DFT results

[HSE06] LiBa3SrB3N6 in R-3m: cell volume per atom = 16.5 Å³ per atom
[PET-OMat-S (machine-learned potential)] Cr₄Ru in I4/m: cell volume per atom = 12.0 Å³ per atom
[AM05] Sn₂SiN₄ in Imma: cell volume per atom = 11.5 Å³ per atom
[PBEsol] RbAuS₂ in P4/mbm: cell volume per atom = 26.2 Å³ per atom
[PET-OMat-S (machine-learned potential)] Co₂LiGe in P4/mmm: cell volume per atom = 11.4 Å³ per atom [measured: Co2LiGe (Fm-3m): volume = 11.41 Å³/atom (diffraction)]
[PBEsol] CrCo₅ in Cm (remark: doubtful): cell volume per atom = 10.3 Å³ per atom
[MACE-MPA-0 (machine-learned potential)] LaTaN₂O in Pmc2₁: cell volume per atom = 13.6 Å³ per atom
[r2SCAN] Hg3STe2 in Imm2: cell volume per atom = 32.1 Å³ per atom
[r²SCAN+rVV10] VGaO₂ in R3̄m: cell volume per atom = 10.7 Å³ per atom
[SevenNet-l3i5 (machine-learned potential)] VCu in Pmma: cell volume per atom = 12.3 Å³ per atom
[revTPSS] Hf₂Al in P6₃/mmc: cell volume per atom = 19.3 Å³ per atom
[PET-MAD-S 1.6 (machine-learned potential)] CaAuSb in P63mc: cell volume per atom = 25.3 Å³ per atom [measured: CaAuSb (P63/mmc): volume = 23.85 Å³/atom (diffraction)]
[LDA+U] USOCl2 in R3m: cell volume per atom = 23.2 Å³ per atom
[LDA+SOC] CaAg₂S₂ in P3̄m1: cell volume per atom = 19.0 Å³ per atom
[r2SCAN] ordered LaPdAl₀.₅Ga₁.₅Ge in C2: cell volume per atom = 19.6 Å³ per atom
[PBEsol] ordered Sr₀.₂Ca₀.₈O in C2/m: cell volume per atom = 14.2 Å³ per atom